Calculated properties

Crystal  Symmetry  System  Method  Mean atomic volume [Å³ per atom]  experiment
CS2  Pa-3, no. 205  biaxial ε_∥ = -1.6%, (001) plane  r2SCAN+D3(BJ)  25.9  -
Mn2Cd2SSe3  P1, no. 1  -  r²SCAN  26.1  -
GaIn3P3Sb  Cm, no. 8  -  r²SCAN  26.4  -
tetragonal Mo2B  I4/mcm, no. 140  biaxial ε_∥ = +3%, (100) plane  GGA-PBEsol  12.4  unstrained Mo2B (I4/mcm): volume 12.15 Å³/atom (diffraction)
Fe6PtNi  P4/mmm  P4/mmm order with 67% unlike pairs  r²SCAN  12.3  -
Ta4Ni  I4/m  -  PET-OMat-S (machine-learned potential)  16.9  -
CrCs2ClBr5  I4mm, no. 107  -  PET-OMat-S (machine-learned potential)  35.9  -
1:2 ordered perovskite Ta2MgBa3O9  -  under an applied pressure of 6 GPa  HISS  13.0  Ta2MgBa3O9 (P-3m1) at ambient pressure: volume 13.65 Å³/atom (diffraction)